Computed values

Experimentally, Sb (R-3m) has a volume of 30.21 Å³/atom (299 K, diffraction). Within GGA-PBEsol, rhombohedral antimony is found to have a cell volume per atom of 29.8 Å^3/atom.